Simulation summary

CuAlTe2, sheet, +6% uniaxial strain in its plane, at right angles to a shortest lattice vector, other dimensions held by PW91 -> calculated Eg 0.34 eV
tetragonal Th3Al2 [P4/mbm] by r2SCAN -> cell parameter a 8.595 angstrom, lattice parameter c 3.731 angstrom, volumetric mass density 9.038 g/cm^3, average distance from each atom to its closest neighbor 3.034 angstrom, shortest bond length from Th to its first coordination sphere 3.123 angstrom, maximum first-shell bond length around thorium 3.731 angstrom; vs expt.: a = 8.13, c = 4.22 Å (tetragonal, X-ray diffraction), density 9.02 g/cm³ (tetragonal, powder, X-ray density)
tetragonal ordered Cs0.5Rb0.5H [P4/mmm] by WC (remark: doubtful: it includes the strain energy of another functional's geometry) -> ΔEf -0.18 eV/atom
rock-salt indium mononitride [Fm-3m] by WC -> mean atomic volume 12.7 Å³/atom; vs expt.: InN (P63mc): volume 15.39 Å³/atom (diffraction)
hexagonal TaSSe [P-6m2], same cell size and shape as ReSSe by PBEsol -> electronic density of states near the Fermi level (within about 0.2 eV) 0.966 states/eV per atom
FeSi-type ruthenium monosilicide [P213] by MACE-MPA-0 (machine-learned potential) -> lowest optical phonon frequency at Γ (imaginary shown as negative) 120.1 cm-1
Cs2FCl [P4/mbm] by vdW-DF-C09 -> ΔEf -2.66 eV/atom
Ga2Al2P3As [Pm], +3.6% biaxial strain in the (100) plane by rSCAN -> harmonic average of the effective mass of holes over crystal directions 0.255 m_0, energy difference ΔE with respect to the unstrained lattice 31.30 meV per atom, mean in-plane stress (negative in compression) 6.287 GPa
LaFe3Si2 [P6/mmm], +1.2% biaxial strain in the (0001) plane by PBE -> electronic density of states near the Fermi level (within about 0.4 eV) 0.974 states/eV per atom, maximum site-projected spin moment 1.584 μ_B, mean in-plane stress (negative in compression) 2.401 GPa
gallium monoarsenide (GaAs), strained +4.5% in shear between [110] and [001] by optB88-vdW (remark: without LO-TO splitting) -> ω_max(Γ) 262 cm-1; vs expt.: unstrained GaAs (F-43m): highest zone-centre phonon 269 cm⁻¹ (far-infrared ellipsometry)
In3GaSe4 [Cmmm], +3% uniaxial strain along [001], other dimensions held by MACE-MPA-0 (machine-learned potential) -> energy difference ΔE with respect to the unstrained lattice 4.601 meV per atom, uniaxial stress σ (positive in tension) 1.932 GPa
monoclinic ordered Hf0.25Ti0.75O2 [P2/m], -1.5% equibiaxial strain in (100), other strain components zero by LDA -> harmonic average of the effective mass of holes over crystal directions 2.288 m_0, energy difference ΔE with respect to the unstrained lattice 9.199 meV per atom, mean in-plane stress (negative in compression) -8.977 GPa